DFT results

Tm2GaGe2 (space group P4/mbm) by PBEsol, Reuss's bound at 300 K → PBEsol-calculated K_Reuss at 300 K 75 GPa
rhombohedral In2Te3Tl2 (space group R-3m), ISPIN = 1 by r2SCAN+rVV10 → density 6.70 g/cm^3, cohesive energy Ec 2.86 eV/atom, Fermi-level density of states 0.093 per eV per atom
perovskite F3KMg (space group Pm-3m) by HSE06 hybrid DFT → electronic contribution to the dielectric constant 1.98, lowest zone-center optical phonon frequency 149 cm⁻¹, highest Γ-point phonon frequency including LO–TO splitting 545 cm⁻¹ [measured: electronic permittivity 1.85 (single crystal, infrared reflectivity at room temperature)]
orthorhombic BiITe (space group Pnma) by r2SCAN+rVV10 → density 6.87 g/cm^3, energy above the convex hull of competing phases 34 meV per atom, cohesive energy Ec 2.52 eV/atom [measured: BiITe (P3m1): density 6.91 g/cm³ (experimental density)]
cubic AuInTi6 (space group Pm-3) by GGA-PBEsol → E_form -0.28 eV/atom
Cs2CaF4 (space group I4/mmm) by r2SCAN+rVV10 (remark: without LO-TO splitting) → highest phonon wavenumber at q = 0 (without LO–TO splitting) 414 cm⁻¹
Ra2GaPN4 (space group I-4) by r2SCAN meta-GGA → V/N 15.7 Å3/atom
Ca4YO4N (space group I4/mmm) by r2SCAN+rVV10 → density 3.92 g/cm^3, energy above the convex hull of competing phases 20 meV per atom, cohesive energy Ec 5.95 eV/atom
Cs2PbSe3 (space group Cmce) by r2SCAN meta-GGA → magnetization M 0.00 Bohr magnetons per atom
LiInI (space group P-1), wavelength: 633, thickness: 10 by r2SCAN+rVV10, from the optical spectrum → free-carrier plasma energy 4.80 eV
Na2TiNiH6 (space group P4mm) by r2SCAN+rVV10, from the optical spectrum → free-carrier plasma energy 2.49 eV
tetragonal BaF4Sn by the Bethe-Salpeter equation (on r2SCAN's bands) → Eb^BSE (lowest singlet exciton) 0.939 eV, energy separation from S1 to the first bright excitonic state 0.000 meV, total oscillator strength per unit volume of the lowest-energy bright exciton 6.46 per nm³, oscillator strength of the first bright exciton along its strongest polarization direction 9.7 per nm³, energy of the lowest singlet exciton relative to the lowest triplet 595.0 meV